DFT results

- Tl2HgO2 in P-3m1: GGA-PBEsol volume 22.4 Å³/atom
- La4CuHg3 in P4/mmm, no. 123: r²SCAN volume 28.2 Å³/atom
- CsWF7 in R3m: PBE0 volume 19.1 Å³/atom
- SrNb3O6 in R32, no. 155: GGA-PBEsol volume 13.8 Å³/atom
- Mg(SO3F)2·2H2O in P21/c, no. 14: r2SCAN+rVV10 volume 11.3 Å³/atom
- Ti2TlCBi2 in P63/mmc: r²SCAN volume 21.7 Å³/atom
- GdScSi in I4/mmm, no. 139: GGA-PBE volume 23.2 Å³/atom
- ordered K0.75Li0.25NO3 in R3, no. 146: r2SCANh volume 15.8 Å³/atom
- Cs3PO3S in P213: r²SCAN volume 25.4 Å³/atom
- Ba2CrUO6 in Fm-3m, no. 225: r2SCAN+U volume 14.4 Å³/atom
- CoRh in P4/nmm, no. 129: GGA-PBEsol volume 12.1 Å³/atom
- USc2Ti2Pt5 in Cmcm, no. 63: r²SCAN volume 18.4 Å³/atom
- Ti6GeTe2 in P-62m, no. 189: GGA-PBEsol volume 17.4 Å³/atom
- CaMnTc2O6 in P21/m: r2SCAN+U volume 11.2 Å³/atom
- LiRhB in P63/mmc, no. 194: r²SCAN volume 13.4 Å³/atom
- Rb2PtTe in Cmcm, no. 63: r²SCAN volume 37.1 Å³/atom
- MnPtSb in F-43m: r²SCAN volume 20.0 Å³/atom; vs observed: volume 19.96 Å³/atom (diffraction)
- Rb2CuScCl6 in Fm-3m: r2SCAN+rVV10 volume 24.7 Å³/atom
- perovskite YGaO3 in Pnma, no. 62, no spin: r²SCAN volume 11.0 Å³/atom
- MnCl2·2H2O in C2/m, no. 12: r2SCAN+rVV10 volume 12.5 Å³/atom; vs observed: volume 13.22 Å³/atom (diffraction)
- NaCl-type RbI: r2SCAN+rVV10 volume 48.7 Å³/atom; vs observed: volume 49.47 Å³/atom (diffraction)
- Zr3Ta5V16 in P3m1, no. 156: r²SCAN volume 15.5 Å³/atom
- Fe2O(AsO4) in I41md, no. 109: r²SCAN volume 12.1 Å³/atom
- PtRh2Te4 in R-3m: r2SCAN+rVV10 volume 23.2 Å³/atom